Calculated properties

We ran HSEsol+SOC on W₂TiC₂Si [Amm2] and found that its computed bandgap is 0.00 eV.
When WTi₂Ru₅ [Fmm2] is calculated with HSE06 (remark: doubtful: it relaxed to a cell whose proportions differ from the given one's by over 8%), the computed bandgap is 0.00 eV.
When Cs2CaCd2Te4 [C2/m] is calculated with evGW0@r²SCAN, the computed bandgap is 2.77 eV.
When indium antimonide-I (under uniaxial strain of -1.2% in the [001] direction) is calculated with PBE0 (remark: doubtful: the run may have ended in a false, metastable or unconverged electronic or spin state), the computed bandgap is 0.18 eV. In the lab, unstrained InSb (sphalerite, F-43m) shows a band gap of 0.17 eV (300 K, direct).
We ran LDA (VWN) on BaMgAlSn₂ [I4̄m2] (applied [001]–[100] shear of +0.75%) and found that its computed bandgap is 0.00 eV.
When Rb₂PtTe₂ [Immm] is calculated with r2SCAN, the computed bandgap is 1.13 eV.
We ran LAK on Cs₂NaAlH₆ [Fm3̄m] and found that its computed bandgap is 2.84 eV.
When Ti₃Pt₂Au [P4/mmm] is calculated with r2SCAN, the computed bandgap is 0.00 eV.
We ran BEEF-vdW on RuAsP [Pmn21] (+1% biaxial strain in the (001) plane) and found that its computed bandgap is 0.46 eV. Measurements on unstrained RuAsP (phase not stated) find an optical gap of 0.8 eV (298 K, approximate, sintered powder, diffuse reflectance).
When ZrSSe [P3m1] (at a pressure of 1.5 GPa) is calculated with rev-vdW-DF2, the computed bandgap is 0.36 eV. Experimentally, ZrSSe (alloy, P-3m1) at ambient pressure has a band gap of 1.32 eV (optical absorption).
When HfRuC [P6̄2m] is calculated with PBEsol, the computed bandgap is 0.00 eV.
When In₅AlAs₃Sb₃ [P3m1] is calculated with PBEsol, the computed bandgap is 0.00 eV.
We ran HSE06 on LuAsO4 [I41/a] and found that its computed bandgap is 5.87 eV.
We ran HSE12s on Ti₃Pt₃GeSi₂ [Imm2] and found that its computed bandgap is 1.63 eV.
We ran GW (G₀W₀@r²SCAN) on Cd₄Zn₂Se₅Te [P3m1] (at a pressure of 0.5 GPa) and found that its computed bandgap is 0.92 eV.
We ran HSE06 on BiSbS₃ [P2₁/m] and found that its computed bandgap is 1.52 eV.